Calculated properties

[HSE06] monoclinic InGa3SbAs3 (No. 6): calculated minimum vertical band gap = 0.566 eV
[evGW0@PBEsol] trigonal Ca2MgTe3 (No. 164): calculated minimum vertical band gap = 3.645 eV
[HSE12] tetragonal Si4CGe3 (No. 115) (remark: doubtful): calculated minimum vertical band gap = 0.222 eV
[CAM-B3LYP] rhombohedral Ge3Si2 (No. 166), +4.5% biaxial strain in the (0001) plane, other dimensions held: calculated minimum vertical band gap = 2.868 eV, energy difference ΔE with respect to the unstrained lattice = 56.03 meV atom⁻¹, mean biaxial stress (tension positive) = 8.330 GPa
[HISS] hexagonal thallium(I) orthoborate (Tl3BO3) (No. 176): calculated minimum vertical band gap = 2.505 eV
[LDA] monoclinic Zn7Se4S2Te (No. 8), +3.6% shear strain between [001] and [010]: calculated minimum vertical band gap = 0.781 eV
[HSE06] WZ indium monoarsenide, +1.6% uniaxial strain along [0001], other dimensions held: calculated minimum vertical band gap = 0.302 eV [lab value: InAs (wurtzite, P63mc): band gap 0.44 eV (nanostructure, 300 K, polarized photocurrent spectroscopy)]
[HSE06] CrVO4-type indium orthophosphate: calculated minimum vertical band gap = 4.963 eV
[HSE12s] trigonal Cd2Al2Se5 (No. 164): calculated minimum vertical band gap = 1.433 eV
[HSE06] rhombohedral HgCd4Se2Te3 (No. 160): calculated minimum vertical band gap = 0.734 eV, hole effective mass mh* harmonically averaged over directions = 0.199 m₀
[PBEsol] cubic K2LiAlH6 (No. 225): calculated minimum vertical band gap = 2.894 eV
[HSE06] hexagonal selenium(VI) oxide (SeO3) (No. 182): calculated minimum vertical band gap = 0.313 eV
[rSCAN] BaSrAuAs (F-43m): calculated minimum vertical band gap = 1.084 eV
[CAM-B3LYP] monoclinic Sr2AgAuO4 (No. 12): calculated minimum vertical band gap = 5.976 eV, Voigt–Reuss–Hill shear modulus = 37.26 GPa, E_Hill = 98.41 GPa, VRH Poisson's ratio = 0.320, speed of sound (longitudinal, polycrystalline) = 4.442 km/s, vt (polycrystal) = 2.284 km/s
[TASK] orthorhombic Au2ZnSiS4 (No. 31), -3.6% biaxial strain in the (001) plane: calculated minimum vertical band gap = 2.469 eV
[HSE06] rhombohedral HfGe4SiN8 (No. 160): calculated minimum vertical band gap = 2.764 eV
[r2SCAN] orthorhombic Pb2MgSSe2 (No. 44), +1.5% uniaxial strain along [100], other dimensions held: calculated minimum vertical band gap = 1.494 eV
[LDA] tetragonal SrGaAlS4 (No. 125), on the lattice of SrGaAlSe4: calculated minimum vertical band gap = 2.289 eV
[B1WC] orthorhombic indium(II) sulfide (InS) (No. 58), -0.5% biaxial strain in the (001) plane: calculated minimum vertical band gap = 2.565 eV [lab value: unstrained InS (orthorhombic, Pnnm): smallest direct gap 2.58 eV (single crystal, 10 K, optical absorption)]
[r2SCAN] ScNbO4 (C2/m), +2.4% biaxial strain in the (001) plane, other dimensions held: calculated minimum vertical band gap = 4.109 eV [lab value: unstrained ScNbO4 (monoclinic wolframite-type, P2/c): band gap 4.8 eV (powder, UV-vis diffuse reflectance)]
[r2SCAN0] CdInAsS (R3m), on the lattice of CdInPS: calculated minimum vertical band gap = 2.048 eV
[HSE06] BaBeSiO4 (Cm): calculated minimum vertical band gap = 6.379 eV
[HSE06] chalcopyrite copper gallium ditelluride, +3% uniaxial strain along [100], other dimensions held: calculated minimum vertical band gap = 1.181 eV, energy difference ΔE with respect to the unstrained lattice = 5.596 meV atom⁻¹, uniaxial stress (tension positive) = 2.128 GPa [lab value: unstrained CuGaTe2 (chalcopyrite, I-42d): band gap 1.23 eV]
[N12-SX] trigonal RbK3Na2As2 (No. 156), -1% uniaxial strain along [11-20]: calculated minimum vertical band gap = 0.664 eV, energy difference ΔE with respect to the unstrained lattice = 0.379 meV atom⁻¹, uniaxial stress (tension positive) = -0.319 GPa